First-principles data

| Crystal | Symmetry | Case | Functional | Volume per atom [Å³/atom] | experimental value |
|---|---|---|---|---|---|
| triclinic Al$_2$TiO$_5$ | P-1 | - | r2SCAN+rVV10 | 9.3 | - |
| orthorhombic Mn$_2$O$_3$F | Cmcm | - | r2SCAN+rVV10 | 9.7 | - |
| monoclinic CsEr$_2$Cl$_7$ | C2 | - | vdW-DF3-opt2 | 29.4 | - |
| tetragonal EuNi$_2$As$_2$ | P4/nmm | - | DFT-PBE | 16.9 | - |
| tetragonal TiCrH$_4$ | P4/mmm | no spin | DFT-r2SCAN | 6.3 | - |
| hexagonal Hf$_2$VAl$_3$ | P6$_3$/mmc | - | DFT-r2SCAN | 17.4 | - |
| monoclinic NiFeO(PO$_4$) | C2/c | - | DFT-r2SCAN | 10.8 | NiFeO(PO4) (Pnma): volume 10.75 Å³/atom (diffraction) |
| rhombohedral MgS | R3m | - | DFT-r2SCAN | 19.6 | MgS (Fm-3m): volume 17.61 Å³/atom (diffraction) |
| monoclinic Cs$_2$TiSe$_3$ | C2/m | - | DFT-PBE | 40.9 | - |
| KF3 | R-3m | - | DFT-HSE06 | 21.8 | - |
| trigonal Cs$_3$Sb$_2$Cl$_9$ | P-3m1 | - | r2SCAN+rVV10 | 32.1 | Cs3Sb2Cl9 (P321): volume 33.68 Å³/atom (diffraction) |
| rhombohedral ScTeBr | R3m | - | r2SCAN+rVV10 | 30.5 | - |
| Cs2Pb2(CO3)2(O2) | C2/m | - | DFT-r2SCAN | 19.2 | - |
| alpha-Sr$_2$CrO$_4$ | - | - | r2SCAN+U | 13.1 | Sr2CrO4 (Pna21): volume 14.80 Å³/atom (diffraction) |
| monoclinic Bi$_2$TcO$_5$ | C2/m | - | DFT-r2SCAN | 14.7 | - |
| trigonal VTcI$_6$ | P31m | - | r2SCAN+rVV10 | 35.1 | - |
| rhombohedral Rb$_5$Ni$_2$Pd$_3$F$_{15}$ | R-3m | - | r2SCAN+U | 14.9 | - |
| Y2C6Te3 | P-3m1 | - | r2SCAN+rVV10 | 20.8 | - |
| orthorhombic Tl$_2$Mn$_3$Se$_4$ | Ibam | - | DFT-r2SCAN | 26.9 | - |
| β-tin Si | - | - | DFT-PBE | 15.3 | Si (Fd-3m): volume 20.02 Å³/atom (298 K, diffraction) |
| tetragonal Y$_2$CuO$_4$ | I4/mmm | - | r2SCAN+rVV10 | 11.8 | - |
| orthorhombic Ra$_2$Ba$_3$Br$_{10}$ | Immm | - | r2SCAN+rVV10 | 38.6 | - |
| Li2MnTeSe | I212121 | - | DFT-r2SCAN | 24.2 | - |
| monoclinic HfTiO$_4$ | P2/c | - | DFT-r2SCAN | 11.1 | - |
| cubic KSrMo$_2$O$_6$ | F-43m | - | r2SCAN+U | 12.7 | - |
| rhombohedral MgTiF$_6$ | R-3 | - | r2SCAN+U | 13.2 | - |
| tetragonal Rb$_3$MoOCl$_4$ | P4/mmm | - | r2SCAN+rVV10 | 23.8 | - |
| HfTaCo2 | Fm-3m | - | DFT-r2SCAN | 15.1 | - |
| KYF4 | I41/amd | - | r2SCAN+rVV10 | 14.8 | KYF4 (P32): volume 16.39 Å³/atom (293 K, diffraction) |
| NaVMoCl6 | #149 | - | r2SCAN+U+rVV10 | 24.7 | - |
| SrMnSb2 | Pnma | - | DFT-PBE | 28.1 | - |
| tetragonal SrPbI$_2$F$_2$ | P4/nmm | - | HSE06+D3 | 25.2 | - |